DFT results

[DFT-r2SCAN] monoclinic V3Ca2LiO9 (space group C2, No. 5): magnetization M = 0.1 Bohr magnetons per atom
[PBE+U] orthorhombic GaMnKF6 (space group Imma, No. 74): magnetization M = 0.0 Bohr magnetons per atom
[DFT-PBE] tetragonal NiCo2Mn3 (space group P4/mmm, No. 123), +0.8% (001) biaxial strain: magnetization M = 2.1 Bohr magnetons per atom
[DFT-PBEsol] rhombohedral MnNi6O8 (space group R-3m, No. 166): magnetization M = 0.2 Bohr magnetons per atom
[PBE+U] monoclinic VTi2Na2O7 (space group P21/m, No. 11): magnetization M = 0.1 Bohr magnetons per atom
[DFT-PBE] ZrTi2TaVN5 (space group Imm2): magnetization M = 0.1 Bohr magnetons per atom
[PBE+U] monoclinic NiV7O12F4 (space group Cm, No. 8): magnetization M = 0.5 Bohr magnetons per atom
[DFT (LDA)] HfNbTi2O8 (space group Cmm2): magnetization M = 0.0 Bohr magnetons per atom
[DFT (LDA)] tetragonal Pt5CoFe4 (space group P4/mmm, No. 123): magnetization M = 1.5 Bohr magnetons per atom
[DFT-PBEsol] MnAu (space group R-3m) (remark: not the ground state): magnetization M = 2.0 Bohr magnetons per atom
[DFT-PBEsol] CoFe (space group R-3m): magnetization M = 2.0 Bohr magnetons per atom [measured: Fe0.5Co0.5 (Pm-3m): saturation moment per atom 2.42 μB (magnetization)]
[DFT-PBE] Y11Ni4In9 (space group Cmmm): magnetization M = 0.0 Bohr magnetons per atom